Computed values

At the PBEsol level, PdNiGeSi (P4mm) (+0.8% (100) biaxial strain) shows a lattice constant c of 4.969 Å, a density of 8.204 g/cm³, a mean distance to the nearest neighbour of 2.376 Å, a shortest distance from Ge to its first shell of neighbours of 2.369 Å, a longest distance from Ge to its first shell of neighbours of 2.811 Å and a strain normal to the (100) plane of -1.491 %.
At the PET-OMat-S (machine-learned potential) level, the copper manganese tin sulfide Cu2MnSnS4 (I-4) shows a volume of 20.6 Å³ per atom.
According to RPBE, CuHgO2 (P3m1) has a density of states within about 0.2 eV of the Fermi level of 0.930 states/eV per atom and a mean Fermi velocity of 1.648 10⁵ m/s.
At the PBE level, CaCu5-type SrCu5 (P6/mmm) (+3% (0001) biaxial strain) shows a volume of 16.9 Å³ per atom. In experiments on unstrained SrCu5 (P6/mmm), the volume is 16.21 Å³/atom (diffraction).